Calculated properties

We ran DFT-HSE06 on Li<sub>2</sub>Cu<sub>2</sub>CrTe<sub>4</sub> in C2/m (remark: doubtful: it includes the strain energy of another functional's geometry) and found that its energy of formation is -0.53 eV per atom.
When dimanganese boride (Mn<sub>2</sub>B) in I4/mcm (+3% biaxial strain in the (001) plane) is calculated with DFT-PBEsol, the density of states within about 0.2 eV of the Fermi level is 0.804 states/eV per atom, the energy relative to the unstrained cell is 28.06 meV/atom and the mean in-plane stress, positive in tension is 17.43 GPa.
When tricalcium divanadate (Ca<sub>3</sub>V<sub>2</sub>O<sub>8</sub>) in C2/m (-0.75% uniaxial strain along [010]) is calculated with GW (G0W0 from r2SCAN), the theoretical smallest direct gap is 6.004 eV. Measurements on unstrained Ca3V2O8 (R3c) find a band gap of 3.55 eV (powder, UV-vis diffuse reflectance).
We ran r2SCAN+D3(BJ) on Hf<sub>3</sub>Se<sub>4</sub>Te<sub>2</sub> in C2/m and found that its energy of formation is -1.36 eV per atom.
We ran DFT-r2SCAN on HfZrAg in Immm and found that its density of states within about 0.4 eV of the Fermi level is 0.542 states/eV per atom and its energy relative to the P4/mmm order is 3.941 meV/atom.
When TaMn<sub>2</sub>In in P4/mmm (spins ferromagnetic) is calculated with WC, the net moment is 0.58 μB per atom.
When SrIr<sub>2</sub>O<sub>6</sub> in P-31m is calculated with DFT-HSE06 (remark: doubtful: it includes the strain energy of another functional's geometry), the energy of formation is -1.20 eV per atom.
When tetragonal potassium metaniobate is calculated with r2SCANh, the theoretical smallest direct gap is 3.741 eV.